First-principles data

## orthorhombic ytterbium(III) fluoride
r2SCAN shifted to the HSE06 gap results
long-wavelength refractive index: 1.52
high-frequency dielectric constant: 2.31
refractive index n (λ = 589 nm): 1.53
long-wavelength birefringence: 0.038
refractive-index anisotropy at 589 nm: 0.039
Abbe's number: 140
observed: refractive index = 1.48 (at 2200 nm), electronic permittivity = 2.367 (along b, 295 K, polarized infrared reflectance)

## NaCaInBr4 (No. 74)
r2SCAN+rVV10 shifted to the HSE06 gap results
long-wavelength refractive index: 1.89
high-frequency dielectric constant: 3.56
refractive index n (λ = 589 nm): 1.96
long-wavelength birefringence: 0.013
refractive-index anisotropy at 589 nm: 0.018
Abbe's number: 17

## struvite-type TlMgPO4·6H2O
r2SCAN shifted to the HSE06 gap + spin-orbit coupling results
long-wavelength refractive index: 1.60
high-frequency dielectric constant: 2.57
refractive index n (λ = 589 nm): 1.62
long-wavelength birefringence: 0.007
refractive-index anisotropy at 589 nm: 0.007
Abbe's number: 48

## Cs2KErF6 (I4/m)
r2SCAN shifted to the HSE06 gap results
long-wavelength refractive index: 1.47
high-frequency dielectric constant: 2.17
refractive index n (λ = 589 nm): 1.48
long-wavelength birefringence: 0.001
refractive-index anisotropy at 589 nm: 0.001
Abbe's number: 90

## calcium scandium oxide (CaSc2O4) (No. 63)
r2SCAN shifted to the HSE06 gap results
long-wavelength refractive index: 1.97
high-frequency dielectric constant: 3.89
refractive index n (λ = 589 nm): 2.01
long-wavelength birefringence: 0.039
refractive-index anisotropy at 589 nm: 0.043
Abbe's number: 39

## LiGeF5 (No. 15)
r2SCAN shifted to the HSE06 gap results
long-wavelength refractive index: 1.39
high-frequency dielectric constant: 1.92
refractive index n (λ = 589 nm): 1.39
long-wavelength birefringence: 0.009
refractive-index anisotropy at 589 nm: 0.009
Abbe's number: 100

## YB3O6 (Ibam)
r2SCAN shifted to the HSE06 gap results
long-wavelength refractive index: 1.70
high-frequency dielectric constant: 2.91
refractive index n (λ = 589 nm): 1.72
long-wavelength birefringence: 0.025
refractive-index anisotropy at 589 nm: 0.025
Abbe's number: 75

## BaNdNpO6 (No. 163)
r2SCAN shifted to the HSE06 gap results
long-wavelength refractive index: 1.97
high-frequency dielectric constant: 3.87
refractive index n (λ = 589 nm): 2.03
long-wavelength birefringence: 0.139
refractive-index anisotropy at 589 nm: 0.153
Abbe's number: 21